{"formula": "BaVCoP2", "sg": "#119", "case": "at p = 3 GPa", "xc": "r²SCAN", "atomic volume [A^3/atom]": 18.6}
{"formula": "Lu2CN2O2", "sg": "P63/mmc", "xc": "MACE-MPA-0 (machine-learned potential)", "atomic volume [A^3/atom]": 13.2}
{"formula": "Al6Pd5Ni", "sg": "#71", "xc": "PET-OMat-S (machine-learned potential)", "atomic volume [A^3/atom]": 14.2}
{"formula": "MoCo4Pt", "sg": "#216", "xc": "MACE-MPA-0 (machine-learned potential)", "atomic volume [A^3/atom]": 12.0}
{"formula": "KHfTe2", "sg": "#160", "xc": "GGA-PBEsol", "atomic volume [A^3/atom]": 29.8}
{"formula": "B11 TiAg", "case": "ε_[110] = +1.6%, uniaxial", "xc": "r²SCAN", "atomic volume [A^3/atom]": 17.2, "experiment": "unstrained TiAg (P4/mmm): volume 17.17 Å³/atom (diffraction)"}
{"formula": "YCo2NiGa4", "sg": "R-3m", "case": "-1% uniaxial strain along [0001]", "xc": "HISS", "atomic volume [A^3/atom]": 14.5}
{"formula": "Mn4Fe2GeSi", "sg": "P-4m2", "xc": "MACE-MPA-0 (machine-learned potential)", "atomic volume [A^3/atom]": 11.3}
{"formula": "Ti3Ni4", "sg": "I4/mmm", "xc": "GGA-PBEsol", "atomic volume [A^3/atom]": 12.7, "experiment": "Ti3Ni4 (R-3): volume 13.23 Å³/atom (diffraction)"}
{"formula": "Cr3S4", "sg": "#148", "case": "at p = 4 GPa", "xc": "r²SCAN", "atomic volume [A^3/atom]": 15.4, "experiment": "Cr3S4 (C2/m) at ambient pressure: volume 15.71 Å³/atom (diffraction)"}
{"formula": "SnPb4S2Te3", "sg": "#107", "xc": "HSE", "atomic volume [A^3/atom]": 31.3}
{"formula": "GdCuSi", "sg": "#129", "xc": "r²SCAN", "atomic volume [A^3/atom]": 18.6}
{"formula": "Ti2N2Se", "sg": "#194", "xc": "DFT-LDA", "atomic volume [A^3/atom]": 12.3}
{"formula": "NiCo6Ge", "sg": "#187", "case": "(0001) in-plane biaxial strain of -1.5%", "xc": "SevenNet-l3i5 (machine-learned potential)", "atomic volume [A^3/atom]": 11.0}
{"formula": "Fe6Co2Pt3Ni", "sg": "#38", "case": "(100) in-plane biaxial strain of +1.5%", "xc": "GGA-PBEsol", "atomic volume [A^3/atom]": 12.3}
{"formula": "ordered La4AlSbSe0.5S1.5", "sg": "#12", "xc": "GGA-PBEsol", "atomic volume [A^3/atom]": 28.7}
{"formula": "Zr4Pd4In2BiSb", "sg": "I-4", "case": "+1.5% biaxial strain in the (001) plane", "xc": "HSE", "atomic volume [A^3/atom]": 21.9}
{"formula": "Mo3Cr3Ge2", "sg": "R32", "xc": "GGA-PBEsol", "atomic volume [A^3/atom]": 13.3}
{"formula": "BaSrTl2I6", "sg": "R3", "case": "+4.5% uniaxial strain along [0001]", "xc": "SCAN", "atomic volume [A^3/atom]": 50.2}
{"formula": "Mo2Ag2NiAl3", "sg": "#99", "xc": "HISS", "remark": "doubtful", "atomic volume [A^3/atom]": 15.2}
{"formula": "CsNa2Cl3", "sg": "#164", "xc": "PBEsol0", "atomic volume [A^3/atom]": 27.0}
{"formula": "ordered PbHf0.25Zr0.75S3", "sg": "#6", "xc": "r²SCAN", "atomic volume [A^3/atom]": 24.5}
{"formula": "Ti3InN", "sg": "#221", "case": "ε_[001] = -1.6%, uniaxial", "xc": "MS-PBEl", "atomic volume [A^3/atom]": 14.8}
{"formula": "L12 TiPt3", "sg": "#221", "case": "ε_[001] = -0.5%, uniaxial", "xc": "TPSS", "atomic volume [A^3/atom]": 15.1, "experiment": "unstrained TiPt3 (Pm-3m): volume 14.80 Å³/atom (diffraction)"}
{"formula": "La3Sb2Te", "sg": "#164", "xc": "GGA-PBEsol", "atomic volume [A^3/atom]": 33.3}
{"formula": "Ca2TaTiO6", "sg": "#146", "xc": "MACE-MPA-0 (machine-learned potential)", "atomic volume [A^3/atom]": 12.2}
{"formula": "BaNiF6", "sg": "R-3m", "case": "+3% biaxial strain in the (0001) plane", "xc": "r²SCAN", "atomic volume [A^3/atom]": 14.1}
{"formula": "C3H9ClSi", "sg": "#11", "case": "at p = 0.5 GPa", "xc": "r2SCAN+D3(BJ)", "atomic volume [A^3/atom]": 10.2, "experiment": "C3H9ClSi (P21/m) at ambient pressure: volume 11.72 Å³/atom (157 K, diffraction)"}
{"formula": "ordered Cd0.5Hg0.5Se0.25Te0.75", "sg": "#8", "xc": "PET-OMat-S (machine-learned potential)", "atomic volume [A^3/atom]": 35.1}
{"formula": "chalcopyrite MgSiAs2", "sg": "#122", "xc": "SCAN", "atomic volume [A^3/atom]": 23.3}
{"formula": "Cs2KVBr6", "sg": "Fm-3m", "case": "spins ferromagnetic", "xc": "r²SCAN", "atomic volume [A^3/atom]": 36.1}
{"formula": "C8O4Te2", "sg": "Pnnm", "xc": "HSE06+D3", "atomic volume [A^3/atom]": 17.0}